First-principles data

* Sr₃PtAl₂InPb₂ (space group Amm2): PET-OMAD-S (machine-learned potential) GH 27.23 GPa, Hill Young's modulus EH 68.18 GPa, polycrystalline Poisson's ratio ν (Hill average) 0.252, polycrystalline P-wave velocity 3.337 km s⁻¹, polycrystalline shear wave velocity 1.921 km s⁻¹, Debye characteristic temperature from elastic data 214.3 K
* Lu₂TaNbN₄O₂ (space group Pm): LAK computed minimum vertical band gap 2.999 eV
* TiMoFe2As4 (space group Pm): HISS computed electronic band gap 0.0 eV
* Ta₂Mo₄C₃ (space group C2/m), C2/m order with 50% unlike pairs: GGA-PBEsol formation energy -0.3 eV atom⁻¹
* P (space group R-3m): DFT-LDA computed electronic band gap 1.1 eV [experiment: P (orthorhombic black phosphorus (A17), Cmce): band gap = 0.35 eV]
* UCo2Ni2In (space group Pm): DFT-LDA (remark: doubtful: it includes the strain energy of another functional's geometry) ΔE relative to the Imm2 configuration -2.580 meV per atom
* FeCo₄Ni₈ (space group C2/m), at 8 GPa: GGA-PBEsol DOS near EF (about ±0.4 eV) 1.115 states/eV per atom, spin polarization near EF -59.06 %, maximum local spin moment 2.589 Bohr magnetons
* NbFeNi (space group Pma2): r2SCAN meta-GGA ρ_calc 8.647 g/cm^3, nearest-neighbor distance averaged over all atoms 2.512 Å, unit-cell parameter a 4.842 Å, cell parameter along the b axis 6.818 Å, cell parameter along the c axis 4.827 Å, mean distance d_avg of the 6 nearest atoms from the Fe site 2.409 Å
* SrCaFeH6 (space group F-43m): MACE-MPA-0 (machine-learned potential) polycrystalline P-wave velocity 5.440 km s⁻¹, polycrystalline shear wave velocity 3.102 km s⁻¹, Debye characteristic temperature from elastic data 469.1 K
* MgCu4P2 (space group P42/mnm): HSE06 hybrid DFT (remark: doubtful) DOS near EF (about ±0.4 eV) 0.084 states/eV per atom
* HfNi₇ (space group P-6m2): r2SCAN meta-GGA DOS near EF (about ±0.2 eV) 1.317 states/eV per atom, spin polarization near EF -72.95 %, maximum local spin moment 0.733 Bohr magnetons
* Gd₂Pd₆In (space group P-3m1): LDA+U (remark: doubtful) DOS near EF (about ±0.2 eV) 0.364 states/eV per atom
* HfAg5 (space group P4/mmm): TPSS reflectance at 589 nm 76.33 %, index of refraction at 589 nm 1.182, index of refraction at 193 nm 1.029, imaginary refractive index (193 nm) 1.487
* LaZnPb (space group P6₃mc): MN12-SX computed electronic band gap 0.0 eV
* Nb7Ru (space group Im-3m): HSE06 hybrid DFT volume 17 Å3/atom
* Au4Cu3 (space group I4/mmm): PET-MAD-S 1.6 (machine-learned potential) (remark: doubtful: it relaxed to a cell whose proportions differ from the given one's by over 8%) lowest q = 0 optical phonon frequency ν_opt (minus sign if imaginary) 39.65 cm-1
* YPt₂B₂C (space group I4/mmm), +2% uniaxial strain along [001]: rev-vdW-DF2 DOS near EF (about ±0.2 eV) 0.371 states/eV per atom
* C₁₆H₆Cl₂N₄ (space group P2₁/c), at 3 GPa: DSH computed electronic band gap 2.8 eV
* V5Ta3 (space group P4/mmm): OFR2 DOS near EF (about ±0.2 eV) 1.599 states/eV per atom
* Hf2ZrSnTe6S2 (space group P2/m), on the lattice of Hf2TiSnTe6S2: HSE06 hybrid DFT computed electronic band gap 0.0 eV
* cubic perovskite TlNiF₃, +2% biaxial strain in the (110) plane: r²SCAN+rVV10 computed electronic band gap 2.7 eV
* Rb₂PdH₆ (space group Fm-3m): LDA+SOC bulk modulus 18 GPa
* Y₄N₂STe₂ (space group C2/m), +0.8% uniaxial strain along [001]: GGA-PBEsol volume 23 Å3/atom
* alpha-SnSe, +6.75% shear strain between [100] and [001]: HSE06 hybrid DFT computed minimum vertical band gap 1.393 eV [experiment: unstrained SnSe (Pnma): smallest direct gap = 1.3 eV (bulk)]
* C₁₀H₁₀O₄Te₂ (space group P-1), at 0.5 GPa: HSE06+D3 longest Te bond length in the first coordination shell 2.139 Å, (V − V0)/V0 -4.023 %
* Ca₃Ga₄Si₂ (space group C2/m): PET-MAD-S 1.6 (machine-learned potential) bulk modulus 59 GPa
* Ce₂Pt₄ZnAl₃ (space group P-4m2): PET-OMat-S (machine-learned potential) (remark: without LO-TO splitting) maximum zone-center phonon frequency (no LO-TO splitting) 364 cm-1
* C₁₄H₄Br₁₀ (space group P-1): HSE06+D3 (remark: doubtful) hole effective mass mh* harmonically averaged over directions 2.062 mₑ
* Ca₃V₂O₇ (space group I4/mmm): DFT-LDA (remark: doubtful: it includes the strain energy of another functional's geometry) formation energy -3.2 eV atom⁻¹
* VRu₄Ge₃ (space group I4/mmm): r2SCAN meta-GGA computed electronic band gap 0.0 eV
* BaSn5 (space group P6/mmm): mBEEF (remark: doubtful: it includes the strain energy of another functional's geometry) formation energy -0.3 eV atom⁻¹
* Bi₂PS₂ (space group C2/m): MACE-MPA-0 (machine-learned potential) GH 10.51 GPa, Hill Young's modulus EH 27.26 GPa, polycrystalline Poisson's ratio ν (Hill average) 0.296, polycrystalline P-wave velocity 2.366 km s⁻¹, polycrystalline shear wave velocity 1.272 km s⁻¹, Debye characteristic temperature from elastic data 142.3 K